Calculated properties

Calculations on a slab model of the (010) surface of Ba₂AlSb (barium aluminum antimonide) (~10 Å thick, indexed on the ordered crystal's axes, outermost Sb replaced by Bi) with PBE yield a theoretical energy band gap of 0.0 eV.

With HSE03, we obtain for CdAlGaS₄ (cadmium aluminum gallium sulfide) (I4̄, tetragonal) a theoretical energy band gap of 3.4 eV.

Calculations on a (010) slab of MgSnO₂ (magnesium tin oxide) (P2₁/m, monoclinic) (5.3 Å thick layer) with HSE06@PBE yield a theoretical energy band gap of 2.4 eV.

With LDA, we obtain for Sn₂Mo₂Se₇S (Pm, monoclinic) a theoretical energy band gap of 0.0 eV.

With HSE06@PBE, we obtain for a two-dimensional (2D) nanosheet of YSbI₆ (R3, rhombohedral) (number of layers: 1) a theoretical energy band gap of 3.5 eV.

Calculations on a two-dimensional (2D) nanosheet of bismuth telluride iodide (P3m1, trigonal) (number of layers: 1) with PBE+D3(BJ) yield a theoretical energy band gap of 1.6 eV. Experimentally, bulk BiTeI (P3m1) has a band gap of 0.38 eV.

With HSE06@PBE, we obtain for Ba₂HfPbO₆ (barium hafnium lead oxide) (P4/mmm, tetragonal) a theoretical energy band gap of 1.6 eV.

Calculations on a (101)-oriented defect stannite zinc gallium sulfide surface (13.9 Å thick layer) with HSE06+D4 yield a theoretical energy band gap of 3.1 eV.

With PBE, we obtain for Ni₆AsP₂ (P6̄, hexagonal) a theoretical energy band gap of 0.0 eV.

Calculations on a two-dimensional (2D) nanosheet of TiSTe (P3m1, trigonal) (3-layer-thick film) with PBEsol yield a theoretical energy band gap of 0.0 eV.

Calculations on rutile-type vanadium difluoride with HSE06 yield a theoretical energy band gap of 3.1 eV.

Calculations on Cd2HfTiO6 (R3) with PBEsol yield a theoretical energy band gap of 2.4 eV.

Calculations on a two-dimensional (2D) nanosheet of HfZr₂Se₆ (hafnium zirconium selenide) (P3̄1m, trigonal) (number of layers: 1) with PBE0@PBE yield a theoretical energy band gap of 1.9 eV.

Calculations on a (001)-oriented α-tellurium(IV) oxide surface (9.3 Å thick layer) with HSE06 yield a theoretical energy band gap of 3.7 eV. Experimentally, TeO2 (P41212) has an optical gap of 3.69 eV (from a Tauc plot for an indirect gap, at room temperature, by diffuse reflectance, on a powder).

Calculations on dilithium carbonate (P2₁/m, monoclinic) with PBE+D3 yield a theoretical energy band gap of 5.0 eV. When Li2CO3 (C2/c) is measured, the optical gap is 7.5 eV (roughly, between 7.1 and 7.6 eV by the onset's assumed shape, at 295 K, by reflection electron energy loss spectroscopy).

With PBE, we obtain for a (100) slab of Co-Ag compound Co₃Ag (Pmmn, orthorhombic) (6.2 Å thick layer) a theoretical energy band gap of 0.0 eV.